DFT results

Task: estimate the HSE06+BSE result for TlSeO2F (P21/m).
Answer: binding energy of the lowest direct exciton 1.257 eV, energy of the lowest bright exciton 2.701 eV and refractive index at 589 nm with excitons 2.096

Task: estimate the optPBE-vdW result for trigonal NbZrSTe₃ (P3m1).
Answer: formation energy -0.78 eV per atom

Task: estimate the r2SCAN+SOC result for rhombohedral HoKSe₂ (R3̄m) (on the lattice of HoTlSe2).
Answer: magnetic moment 0.99 μB per atom

Q: What does PET-MAD-S 1.6 (machine-learned potential) give for rhombohedral Mg₄Ag₃Ge (R3̄m)?
A: The bulk modulus is 64 GPa.

Task: estimate the HSE12s result for GdScCu4 (Pmna).
Answer: calculated band gap 0.00 eV

Q: What does DFT-PBEsol give for tetragonal Hf₆VCrMn₈ (I4/mmm) (on the lattice of Ti6VCrMn8) (remark: doubtful)?
A: The magnetic moment is 0.03 μB per atom.

Task: estimate the DFT (r2SCAN) result for Pb4SnSe2Te3 (R3m).
Answer: calculated smallest direct gap 0.608 eV

Task: estimate the DFT (r2SCAN) result for tetragonal Ba₂OTe (P4/nmm) (-3% biaxial strain in the (001) plane).
Answer: electron effective mass 0.37 electron masses

Task: estimate the hybrid DFT (HSE06) result for TiSnS4 (P2/m) (remark: doubtful).
Answer: calculated smallest direct gap 1.257 eV

Q: What does DFT-PBEsol give for tetragonal Mg₃IrAu₂ (P4/mmm)?
A: The density of states within about 0.2 eV of the Fermi level is 0.300 states/eV per atom, the shear modulus (Hill average) is 45.89 GPa, the Young's modulus (Hill average) is 120.9 GPa, the elastic constant C11 is 161.6 GPa, the elastic constant C12 is 79.81 GPa and the elastic constant C13 is 97.07 GPa.

Task: estimate the optB88-vdW result for hexagonal ReRu₃ (P6₃/mmc).
Answer: calculated band gap 0.00 eV

Q: What does hybrid DFT (HSE06) give for P2-NaCoO₂?
A: The volume is 9.3 Å³ per atom.

Q: What does PBEsol+SOC give for monoclinic RbUO₃Cl (P2₁/m) (+2% uniaxial strain along [100])?
A: The energy relative to the unstrained cell is 1.112 meV/atom and the uniaxial stress, positive in tension is 0.856 GPa.

Task: estimate the DFT-PBEsol result for orthorhombic LaYAl₂O₆ (Imm2).
Answer: volume 10.5 Å³ per atom

Task: estimate the DFT-PBEsol result for Tm2O2Se (P-3m1).
Answer: formation energy -2.80 eV per atom

Q: What does hybrid DFT (HSE06) give for tetragonal CuAuInAlTe₄ (I4̄) (+0.8% biaxial strain in the (110) plane)?
A: The lattice constant a is 6.226 Å, the lattice constant c is 12.61 Å, the density is 6.202 g/cm³, the mean distance to the nearest neighbour is 2.657 Å, the shortest distance from Au to its first shell of neighbours is 2.743 Å and the longest distance from Au to its first shell of neighbours is 2.752 Å.

Task: estimate the BEEF-vdW result for orthorhombic V₃FeN (Cmcm).
Answer: calculated band gap 0.00 eV

Task: estimate the DFT (LDA) result for tetragonal Sn₃Ge₃Se₅Te (P4mm) (remark: doubtful: the gap is so narrow that the bands may be inverted).
Answer: electron effective mass 0.17 electron masses

Q: What does hybrid DFT (HSE06) give for orthorhombic Pb₆S₂SeTe₃ (Pmmm) (-1.5% biaxial strain in the (001) plane)?
A: The lattice constant a is 4.384 Å, the lattice constant b is 6.229 Å, the lattice constant c is 13.50 Å, the density is 7.970 g/cm³, the mean distance to the nearest neighbour is 3.109 Å and the shortest distance from Pb to its first shell of neighbours is 3.096 Å.

Q: What does DFT (r2SCAN) give for tetragonal Sc₅In₄Ge (P4/mmm) (-1.5% biaxial strain in the (110) plane)?
A: The volume is 21.2 Å³ per atom.

Task: estimate the hybrid DFT (HSE06) result for tetragonal CaAg₂Si₂ (I4/mmm) (+2.4% biaxial strain in the (100) plane).
Answer: volume 19.8 Å³ per atom

Q: What does r2SCAN+D3(BJ) give for HfNbPtS6 (P3m1) (-4.5% biaxial strain in the (0001) plane)?
A: The volume is 18.9 Å³ per atom.

Q: What does PET-OMAD-S (machine-learned potential) give for CsCl-type RhIn (Pm-3m) (+3% biaxial strain in the (001) plane)?
A: The volume is 16.6 Å³ per atom.
Measurements on unstrained RhIn (Pm-3m) find a volume of 16.32 Å³/atom (diffraction).

Task: estimate the r2SCAN+D3(BJ) result for monoclinic C₆H₂F₄ (P2₁/c) (at 4 GPa).
Answer: lowest optical phonon at the zone centre (negative if imaginary) 58.19 cm⁻¹